First-principles data

Calculations on AsBiMg3 in Cmme (under 4 GPa) with PBE yield a longest Bi–X distance (X = first-shell neighbor) of 3.281 Å and a change in cell volume of -10.49 %.

Calculations on NbC in P63/mmc (on the lattice of NbN) with PBE yield a N(E) within ~0.2 eV of EF of 0.548 states/eV per atom, an average vF of 4.288 10⁵ m/s, a directionally averaged bare plasma frequency of 5.602 eV, a Drude plasma frequency for light polarized in the basal plane of 4.980 eV, an intraband plasma energy for polarisation parallel to the c axis of 6.674 eV and a directionally averaged resistivity–mean free path product of 7.716 10⁻¹⁶ Ω m².

Experiment gives InS (Pnnm) a volume of 23.29 Å³/atom (diffraction). Calculations on InS in Pnnm (started as Pnnm) with MACE-MPA-0 (machine-learned potential) (remark: doubtful: it relaxed to a cell whose proportions differ from the given one's by over 8%) yield a mean atomic volume of 24.9 Å^3/atom.

Calculations on CuGdInO4 in I4mm (under 6 GPa) with PBEsol (remark: doubtful) yield a N(E) within ~0.2 eV of EF of 0.108 states/eV per atom and a spin polarization near the Fermi level of 7.79 %.

Calculations on SSeSn4Te2 in P4/mmm with LDA yield a mean atomic volume of 28.2 Å^3/atom.

With PBE, we obtain for C5Hf2NbTa2 in Imm2 (+2.25% [100]/[001] shear strain) (remark: doubtful: the k-mesh, or the interpolation on it, may be too coarse) a N(E) within ~0.2 eV of EF of 0.308 states/eV per atom.

Calculations on Al5PAs3Sb in R3m with r2SCAN (remark: without LO-TO splitting) yield an ω_max(Γ) of 436 cm-1.

With r2SCAN, we obtain for GaIn4PSb4 in Cm ((010)-plane biaxial strain: -2%) an energy relative to the unstrained structure of 8.118 meV/atom and a ⟨σ∥⟩ (tension positive) of -2.069 GPa.

Calculations on Al2As3Ga in P3m1 (uniaxial strain ∥ [1-100]: +0.8%) with GW (G₀W₀@PBE) yield a computed minimum vertical band gap of 1.886 eV.

Calculations on GaN2Y in Pmc21 with SevenNet-l3i5 (machine-learned potential) yield a G_Hill of 32.27 GPa, an isotropic Young's modulus in the Voigt–Reuss–Hill (VRH) scheme of 89.50 GPa, a ν_VRH of 0.387, a longitudinal sound speed in the polycrystalline material of 5.795 km s⁻¹, an isotropic aggregate VS of 2.489 km s⁻¹ and a θD^el of 340.5 K.

As measured, VO2 (P42/mnm) has a volume of 9.77 Å³/atom (diffraction). Calculations on vanadium dioxide(R) with PBE yield a mean atomic volume of 9.9 Å^3/atom.

Calculations on Ag2CuMn9O16 in C222 with r2SCAN yield a computed band gap on the k-point mesh, which may exceed the true gap (0 if below 0.1 eV) of 0.00 eV.

With PBE, we obtain for Al3InN5Y in Imm2 an electron effective mass m* of 0.44 m_e.

Calculations on S4SeZn5 in I-4m2 with PBEsol yield a mean atomic volume of 19.8 Å^3/atom.

With MACE-MPA-0 (machine-learned potential), we obtain for Fe5Ge2HfSn2 in Cm (remark: without LO-TO splitting) an ω_max(Γ) of 206 cm-1.

With HSE06@PBE, we obtain for MgPbS2 in P-4m2 a computed minimum vertical band gap of 2.437 eV.